Sc3AlN4 (space group Amm2) by DFT-LDA (remark: doubtful: the cell and its end members may not have kept one structure) -> mixing enthalpy with respect to P42/mnm AlN and P42/mnm ScN 67.17 meV per atom
BeZnTe2 (space group P-4m2) by hybrid DFT (HSE06) (remark: doubtful: it includes the strain energy of another functional's geometry) -> E_f -0.53 eV/atom
In2Sc3P4N (space group Cm, monoclinic) by hybrid DFT (HSE06) (remark: doubtful: it includes the strain energy of another functional's geometry) -> E_f -0.89 eV/atom
β-dimagnesium diphosphate by HISS -> volume 10.6 Å³ per atom [experimental value: volume 10.69 Å³/atom (diffraction)]
NbPtSi (space group P6_3mc, hexagonal) by PET-OMat-S (machine-learned potential) -> volume 15.9 Å³ per atom [experimental value: NbPtSi (Pnma): volume 15.00 Å³/atom (diffraction)]
WFeCoSi (space group F-43m, cubic), cell parameters taken from NbFeCoSi by DFT (PBEsol) -> computed band gap Eg 0.00 eV
K2PdSe2 (space group Immm, orthorhombic) by hybrid DFT (HSE06) -> volume 27.4 Å³ per atom
MgCaNi2P2 (space group P-3m1, trigonal) by optB88-vdW (remark: doubtful: it includes the strain energy of another functional's geometry) -> E_f -0.79 eV/atom
FeBi2 (space group I4/mcm, tetragonal) by hybrid DFT (HSE06) -> computed band gap Eg 0.00 eV
Ta2Co (space group I4/mcm), -3% biaxial strain in the (001) plane, other dimensions held by EAM (force field) (remark: without LO-TO splitting) -> highest phonon wavenumber at q = 0 (without LO–TO splitting) 323 cm-1
Cu2ZrCl6 (space group R-3, rhombohedral) by DFT-LDA -> Voigt–Reuss–Hill shear modulus 10.95 GPa, Young's modulus (Voigt–Reuss–Hill average) 29.49 GPa, C11 56.64 GPa, C12 35.91 GPa, C13 17.06 GPa
ordered Ta2.5Nb0.5Si2 (space group P4/m, tetragonal) by DFT (PBEsol) -> density of states N(E) averaged over approximately EF ± 0.4 eV 0.540 states/eV per atom, Voigt–Reuss–Hill shear modulus 124.5 GPa, Young's modulus (Voigt–Reuss–Hill average) 314.3 GPa, maximum phonon frequency at Γ (simulation cell) 473.8 cm-1, mixing enthalpy with respect to P4/mbm Nb3Si2 and P4/mbm Ta3Si2 7.352 meV per atom, ν (Hill average) 0.262